formula; space group; method; volume [Å³ per atom]; experiment
Heusler ZrRu₂Sn; -; PET-OMat-S (machine-learned potential); 17; -
ordered SnPtS₃Te₀.₅Se₀.₅; Cm; HSE06+D3(BJ); 21; -
GeO₂ (germania); I4̄m2; DFT (PBEsol); 17; GeO2 (P42/mnm): volume 9.23 Å³/atom (diffraction)
Bi2Pt; Fm-3m; r2SCAN meta-GGA; 26; Bi2Pt (Pa-3): volume 25.09 Å³/atom (diffraction)